Computed values

ZrTi₃C₂As₂ in #156, same cell size and shape as Ti₃TaC₂As₂ / PBEsol / computed electronic band gap 0.0 eV
In4Te3 in R-3m / r2SCAN / N(E) within ~0.2 eV of E_F 0.460 states/eV per atom
GaIn₃Y₄Se₂ in #6, uniaxial [010] strain of +1.6% / HSE06 / computed electronic band gap 0.0 eV
MgLuAlO4 in Imma, +2% uniaxial strain along [010] / PBEsol (remark: without LO-TO splitting) / top zone-centre optical mode 655 1/cm
Y2Fe4Si3Ge in Amm2, -1.2% biaxial strain in the (001) plane / r2SCAN / longest Si bond length in the first coordination shell 2.238 angstrom / strain perpendicular to the (001) plane 1.115 %
Tl2AgIrCl6 in P-3m1 / SCAN / effective mass of electrons 1.06 m₀
ZnBa₂H₆ in #164, -1.2% isotropic strain within the (0001) plane / DSH / computed minimum vertical band gap 3.535 eV
Ni₂P in #225 / r2SCAN / E_form -0.5 eV atom⁻¹ [measured: Ni2P (P-62m): formation enthalpy -44 kcal/mol, or -0.636 eV/atom (298 K)]
Hf₃N₄ in #227 / PBEsol (remark: doubtful: two programs disagree under PBEsol) / computed electronic band gap 0.8 eV [measured: Hf3N4 (I-43d): band gap 1.8 eV (at an unstated temperature, by x-ray absorption and emission)]
Ce₂O₂S in #164 / PBEsol / computed electronic band gap 0.0 eV
CuSnAs2 in I-42d / MACE-MPA-0 (machine-learned potential) / E_form 0.0 eV atom⁻¹
In2GaN3 in P-3m1, +2% biaxial strain in the (0001) plane, other dimensions held / PBEsol / avg. NN distance r_NN 2.265 angstrom / minimum first-shell distance around N 2.210 angstrom / longest N bond length in the first coordination shell 2.338 angstrom
B3 AlP, +1.5% isotropic strain within the (111) plane / WC / computed minimum vertical band gap 2.731 eV [measured: unstrained AlP (F-43m): smallest direct gap 3.6 eV (298 K)]
MgBaO₂ in #62 / LDA / computed minimum vertical band gap 3.263 eV
B3 MgS / r2SCAN+D3(BJ) / volume per atom 22 Å³/atom [measured: MgS (Fm-3m): volume 17.61 Å³/atom (diffraction)]
Be₄SO₇ in #216 / HSE06 / computed minimum vertical band gap 2.669 eV
CuAgCdGeS2Te2 in C2 / HSE06 / computed minimum vertical band gap 0.756 eV
Ir₇Ti in #225 / optB86b-vdW / volume per atom 14 Å³/atom
SnZnPAs in #160 / PBEsol (remark: without LO-TO splitting) / top zone-centre optical mode 320 1/cm
VBaN₂ in #129 / PBEsol (remark: without LO-TO splitting) / top zone-centre optical mode 756 1/cm
MnP-type NiSi, under uniaxial strain of +2% in the [100] direction, other dimensions fixed / HSE12 / computed electronic band gap 0.0 eV [measured: unstrained NiSi (Pnma): band gap 0 eV (metallic, no gap)]
AlGaIn₂As₄ in #82 / SCAN (remark: doubtful: it includes the strain energy of another functional's geometry) / E_form -0.4 eV atom⁻¹
Bi₂CdSiN₄ in #121, pressure: 10 GPa / PBEsol / volume per atom 15 Å³/atom
InAgSe₂ in #166, +0.75% isotropic strain within the (112̄0) plane / MACE-MPA-0 (machine-learned potential) / volume per atom 23 Å³/atom [measured: unstrained InAgSe2 (I-42d): volume 27.00 Å³/atom (diffraction)]
YMnSi in P4/nmm, on the lattice of LaMnSi / r2SCAN+D3(BJ) / avg. NN distance r_NN 2.639 angstrom / avg. NN distance at the Y site (8 neighbors) 3.107 angstrom
MnCdSe2 in R-3m / optPBE-vdW / E_form -0.3 eV atom⁻¹
Sn₃Si₇ in #119, -0.5% isotropic strain within the (001) plane / GFN1-xTB (tight binding) / energy difference ΔE with respect to the unstrained lattice 0.460 meV atom⁻¹ / mean in-plane stress σ_∥ (positive = tensile) -0.466 GPa
PtCa₃O₄ in #139 / r2SCAN (remark: doubtful) / direction-averaged hole mass m_h (harmonic mean) 1.912 m₀
InZnPtBa in #160 / HSE06 / B_0 52 GPa
Ti₂Zr₂GeSi in #99 / WC / computed electronic band gap 0.0 eV
Al₂In₃Sc₃N₈ in #10, under uniaxial strain of -3% in the [010] direction, other dimensions fixed / r2SCAN (remark: without LO-TO splitting) / top zone-centre optical mode 704 1/cm
Al₄PAs₃ in #38 / LDA / volume per atom 22 Å³/atom